SmAuO3 (space group Pm-3m); TM; net magnetic moment 1.1 μB per atom
Ge6SiC (space group P3m1), -2.4% biaxial strain in the (0001) plane; PBEsol; volume 19 Å³ per atom
Nb6NiPt (space group Pm-3); MS-PBEl (remark: doubtful: it includes the strain energy of another functional's geometry); formation energy -0.3 eV per atom
SmMnSi (space group P4/nmm); MS-B86bl (remark: doubtful); net magnetic moment 1.3 μB per atom
Ti2NbSb (space group Ama2); WC; density of states within about 0.2 eV of the Fermi level 1.443 states/eV per atom
NaUO4 (space group R-3m), under biaxial strain of +1.2% in the (0001) plane; r2SCAN; lowest optical phonon at the zone centre (negative if imaginary) 120.2 cm⁻¹
Hf2OsAl3 (space group P63/mmc); optPBE-vdW; density of states within about 0.4 eV of the Fermi level 0.654 states/eV per atom; shear modulus (Hill average) 91.96 GPa; Young's modulus (Hill average) 230.2 GPa; elastic constant C11 255.5 GPa; elastic constant C12 100.6 GPa; elastic constant C13 97.87 GPa
CoNi5 (space group Cmmm); PBEsol+DMFT; theoretical band gap 0.0 eV
C20H16Br4FeS8Se8 (space group P-1), under biaxial strain of -2.4% in the (010) plane; HSE06+D3(BJ); net magnetic moment 0.1 μB per atom
B2 PdAl (space group Pm-3m), cell parameters taken from PdGa; PBEsol; elastic constant C44 82.26 GPa; Poisson's ratio (Hill average) 0.351; longitudinal speed of sound in a polycrystal 5.404 km/s; transverse speed of sound in a polycrystal 2.586 km/s; elastic Debye temperature 356.2 K
RhNiPt2Al4 (space group Imm2), cell parameters taken from RhNiCu2Al4; r2SCAN; density of states within about 0.4 eV of the Fermi level 0.386 states/eV per atom
LaRuMnSi2 (space group I-4m2); PBEsol (remark: without LO-TO splitting); highest zone-center phonon frequency 373 cm⁻¹
Cd3ZnTe2Se2 (space group Pm), P1 ordered phase, 58% dissimilar pairs; vdW-DF (remark: doubtful: it includes the strain energy of another functional's geometry); energy relative to the C2 order 5.474 meV/atom
GdCuF6 (space group R-3m), cell parameters taken from LaCuF6; PBEsol+SOC (remark: doubtful); hole mass (harmonic mean over directions) 1.469 m_e
Co2PdFe4 (space group I4mm); HSE06 (remark: doubtful: it includes the strain energy of another functional's geometry); formation energy -0.2 eV per atom
Cs2AlInC4O12 (space group P-1); r2SCAN; formation energy -1.9 eV per atom
Pt2B (space group Pnnm), under an applied pressure of 4 GPa; PET-OMat-S (machine-learned potential); volume 13 Å³ per atom
Ir4Cu3Al (space group I4/mmm); HSE06 (remark: doubtful: it includes the strain energy of another functional's geometry); formation energy 0.0 eV per atom
MgZn2O3 (space group P-3m1); r2SCAN; theoretical band gap 2.2 eV [experimental value: MgZn2O3 (alloy, P63mc): band gap = 3.99 eV (film, optical transmission)]
CaSnC2O6 (space group R-3), -1.5% biaxial strain in the (0001) plane; SevenNet-l3i5 (machine-learned potential); volume 14 Å³ per atom
AlBN2 (space group R3m); r2SCAN (remark: without LO-TO splitting); highest zone-center phonon frequency 1025 cm⁻¹
In6GaSb7 (space group R3); HISS; mean electron effective mass 0.04 electron masses
Zr3RuZn2 (space group I4/mmm), I4/mmm ordered phase, 67% dissimilar pairs; optB88-vdW (remark: doubtful: it includes the strain energy of another functional's geometry); energy relative to the P4/mmm order 45.99 meV/atom
YRu3Si2 (space group P6/mmm), under biaxial strain of -2% in the (10-10) plane; optB88-vdW (remark: doubtful); density of states within about 0.2 eV of the Fermi level 0.854 states/eV per atom
TaRuNi4 (space group F-43m); MS-B86bl; net magnetic moment 0.2 μB per atom
V5Te4 (space group I4/m); PBEsol; net magnetic moment 0.0 μB per atom
YTaN2O (space group P4mm), under an applied pressure of 10 GPa; PBEsol; mean electron effective mass 0.20 electron masses
lead monosulfide (space group Cmcm), under an applied pressure of 6 GPa; rev-vdW-DF2; mean electron effective mass 0.14 electron masses [experimental value: PbS (Fm-3m): electron mass = 0.16 m_e (300 K, n-type, 1-17e17 cm-3, apparent Faraday mass assuming spherical energy surfaces, Faraday rotation)]
Mg3In2Ge3 (space group Immm); PBEsol; formation energy -0.1 eV per atom
CaFeBi2O6 (space group R3); OFR2; largest spin moment on one atom 1.590 μB
Fe5Co5PtNi (space group Imm2), +1% (001) biaxial strain, out-of-plane dimension fixed; PBEsol; density of states within about 0.4 eV of the Fermi level 0.864 states/eV per atom; spin polarisation near the Fermi level -60.24 %; largest spin moment on one atom 2.906 μB; mean in-plane stress, positive in tension 4.271 GPa
CsHg2GaTe4 (space group I222); r2SCAN; mean electron effective mass 0.24 electron masses